Computed values

Crystal, Space group, System, Functional, Remark, Magnetic moment [μB per atom], expt.
RhCo6Pt, P-6m2, -, PBEsol+SOC, -, 1.4, -
GdOH, R-3m, +1.5% biaxial strain in the (0001) plane, DFT (PBEsol), -, 2.3, -
NiAuPd3Ag, "P-6m2, no. 187", -, hybrid DFT (HSE06), -, 0.2, -
MnFe4Pt3Pd4, "Pmmm, no. 47", shear strain of +4.5% between the [100] and [010] directions, HSE12s, not the ground state, 1.7, -
Mn2Ni3, "R-3m, no. 166", "(10-10) plane strained biaxially by -3.6%, remaining dimensions unchanged", DFT (PBEsol), doubtful, 0.2, -
Ba3SrFe2Se9, P3m1, at 3 GPa, SOGGA, not the ground state, 0.0, -
Nb3WCo2Ge3, Amm2, -, hybrid DFT (HSE06), -, 0.2, -
ZrCo4Cu, "F-43m, no. 216", parallel magnetic moments, HSE12s, -, 1.1, -
Co2RuNi2Al5, P4mm, -, WC, -, 0.0, -
CrAlF6, P4/mmm, spins parallel, DD-RSH-CAM, -, 0.4, -
PuIn3, "Pm-3m, no. 221", -, LDA (VWN), -, 0.0, -
GdSn3, P4/mmm, -, DFT-LDA, -, 0.0, -
GdY3Lu4O12, Pm, -, HISS, -, 0.3, -
Fe2PtNi3, "P4/mmm, no. 123", -1.6% (001) biaxial strain, DFT (PBEsol), -, 1.2, -
Mn4FeRu3Ni4Al4, "P-43m, no. 215", at the lattice parameters of Mn4FeRu3Ni4Ga4, AM05, -, 1.0, -
TiCo4Ge3, "I4/mmm, no. 139", -, DFT (PBEsol), -, 0.3, -
Ti4ZrFe5, "P4/mmm, no. 123", at the lattice parameters of Hf4ZrFe5, DFT-LDA, -, 0.0, -
Ni2MnFe, Pmm2, -, DFT (PBEsol), -, 1.3, -
C6H16CoN10O8, "P-1, no. 2", +2.4% (001) biaxial strain, r²SCAN+rVV10, -, 0.1, -
Ruddlesden–Popper Sr3Ru2O7, "I4/mmm, no. 139", +2% (110) biaxial strain, HISS, -, 0.3, -
VNiGe, "P-62m, no. 189", -, DFT (PBEsol), -, 0.2, -
CrPd2Ag6, C2/m, -, DFT (PBEsol), -, 0.4, -
Ba2RhZnSe6, Fm-3m, -, hybrid DFT (HSE06), -, 0.3, -
L10 FePt, "P4/mmm, no. 123", external pressure of 8 GPa, DFT (r2SCAN), -, 1.8, FePt (P4/mmm) at ambient pressure: net moment = 1.7 μB/atom
FeCo9Pd2, "P3m1, no. 156", -, DFT (r2SCAN), -, 1.7, -
IrF4, "Fdd2, no. 43", external pressure of 7.5 GPa, SCAN, doubtful: the smearing may have much effect on the result, 0.2, -
Ti2Mo5Co, Pmmm, -, HSEsol, -, 0.2, -
NiCo, "Pm-3m, no. 221", -, DFT (PBEsol), -, 1.2, "NiCo (alloy, Fm-3m): saturation moment per atom = 1.235 μB (magnetic induction)"
Mn4AlC2As, "P-6m2, no. 187", FM spin arrangement, HSE03, -, 1.5, -
MnTe, "P63/mmc, no. 194", -, hybrid DFT (HSE06), not the ground state, 2.3, -
Mn3Pt5, "P4/mmm, no. 123", -, DFT (PBEsol), not the ground state, 1.5, -
UPdGa, "P-62m, no. 189", -, optB86b-vdW, -, 0.7, -